DFT results

Q: What does HISS+SOC give for V3Ge (Cmcm)?
A: The cell volume per atom is 13.0 Å3/atom.
Experiment gives V3Ge (Pm-3n) a volume of 13.69 Å³/atom (diffraction).

Task: estimate the MACE-MPA-0 (machine-learned potential) result for TaWCSi (R3m).
Answer: cell volume per atom 13.4 Å3/atom

Task: estimate the MACE-MPA-0 (machine-learned potential) result for FeCoNi2B4 (Pm) (+1.5% uniaxial strain along [100]).
Answer: total energy per atom referenced to zero strain 1.738 meV/atom and uniaxial stress (tension positive) 4.574 GPa

Q: What does r2SCAN give for MnRu₃Ga₄ (#123)?
A: The net magnetization is 0.36 μB per atom.

Task: estimate the HSE06 result for delafossite silver gallium oxide (#166) (biaxial ε_∥ = +1.5%, (0001) plane).
Answer: cell volume per atom 12.4 Å3/atom
In experiments on unstrained AgGaO2 (Pna21), the volume is 13.59 Å³/atom (293 K, diffraction).

Task: estimate the PET-OMAD-S (machine-learned potential) result for Ga2AsBi (I-42d) (at 1.5 GPa).
Answer: cell volume per atom 26.0 Å3/atom

Task: estimate the r2SCAN result for Ba₂SnSTe₂Se (#71).
Answer: cell volume per atom 33.9 Å3/atom

Task: estimate the WC result for CuNb (#221).
Answer: E_form 0.19 eV/atom

Task: estimate the PET-OMat-S (machine-learned potential) result for Cd4Hf3SnO12 (P-1) (+3% uniaxial strain along [001]).
Answer: total energy per atom referenced to zero strain 7.785 meV/atom and uniaxial stress (tension positive) 6.389 GPa

Task: estimate the HSE06+D3(BJ) result for AsSe₂ (#166).
Answer: DOS within ~0.2 eV of E_F 0.395 states/eV per atom

Task: estimate the HSE06 result for Ag₂HgBr₂I₂ (#1).
Answer: elastic Debye temperature θ_D 94.58 K

Q: What does SevenNet-l3i5 (machine-learned potential) give for SrCu₂GeSe₄ (#121)?
A: The lowest zone-centre optic mode frequency (negative when imaginary) is 29.55 cm^-1.